Q: What does HSE06@PBE give for a sheet of ordered W0.5Mo0.5O3 (Pm) (number of layers: 1)?
A: The calculated energy gap is 2.8 eV.

Task: estimate the HSE06 result for the (1 0 0) surface of ThOSe (P4/nmm) (film 8.0 angstroms in thickness).
Answer: calculated energy gap 2.7 eV
Experimentally, bulk ThOSe (P4/nmm) has a band gap of 1.65 eV (single crystal, single-crystal optical absorption).